Simulation summary

tetragonal OsCrO₄ [I4₁md, #109]
functional: r2SCAN+U
bulk modulus: 236 GPa

BaMnSbSe4 [C2]
functional: r2SCAN meta-GGA
density: 4.79 g/cm³
energy above competing phases: 62 meV/atom
cohesive energy: 3.60 eV/atom

tetragonal WTiN₂ [P4/mmm, #123]
functional: r2SCAN meta-GGA
volume: 9.8 Å³ per atom

CaAuBi [P63/mmc]
functional: r2SCAN+rVV10
volume: 26.7 Å³ per atom
lab value: CaAuBi (F-43m): volume = 26.80 Å³/atom (diffraction)

triclinic Ni₂SiO₅ [P-1, #2]
functional: r2SCAN+U
largest atomic moment: 1.55 μB
magnetisation: 0.28 T
size of the spin polarisation at Fermi level: 100 %
lead of parallel spins over the best other order: 5 meV per magnetic atom

orthorhombic Ga₂GeO₅ [Pnnm, #58]
functional: r2SCAN+U
density: 4.96 g/cm³
lab value: density = 4.98 g/cm³

CsCl-type ruthenium monosilicide
functional: r2SCAN meta-GGA
density: 8.67 g/cm³
energy above competing phases: 13 meV/atom
cohesive energy: 6.12 eV/atom
states at Fermi level: 0.12 per eV per atom
lab value: density = 8.5 g/cm³ (β, B2)

orthorhombic PtMgSc₃P₅ [Cmcm, #63]
functional: r2SCAN+rVV10
net magnetic moment: 0.00 μB per atom

CrPd5Ag4 [R-3m]
functional: r2SCAN meta-GGA
volume: 15.7 Å³ per atom

triclinic KP₃I₄ [P-1, #2]
functional: r2SCAN meta-GGA
formation energy: -0.43 eV per atom

Lu2Sc7N9 [R-3]
functional: HSE06 hybrid DFT
formation energy: -2.00 eV per atom

Co7Rh [Fm-3m], double counting: fixed, bands: pbesol, kelvin: 600
functional: PBEsol+DMFT at 600 K with a fixed double counting
magnetic ions' share of the states at the poorer edge of the gap by DMFT, taken as 0 if there is no gap or a wide band sets it: 0.00 %

monoclinic VCrCoCaSe₆ [P2/c, #13]
functional: r2SCAN meta-GGA
density: 4.99 g/cm³
energy above competing phases: 54 meV/atom
cohesive energy: 3.99 eV/atom

tetragonal Mn₂GeO₄ (manganese orthogermanate) [I-42d, #122]
functional: r2SCAN meta-GGA
volume: 13.0 Å³ per atom

tetragonal Cu₅LaSi [I4/mcm, #140]
functional: r2SCAN meta-GGA
formation energy: -0.02 eV per atom

tetragonal ScAuPbO₅ [P42₁2, #90], no spin
functional: r2SCAN+rVV10
volume: 11.7 Å³ per atom